Benchmark for La2Re3B7 (Pcca)

Volume
- calculated, r²SCAN: 12.65 Å³/atom
- measured: 12.64 Å³/atom (diffraction)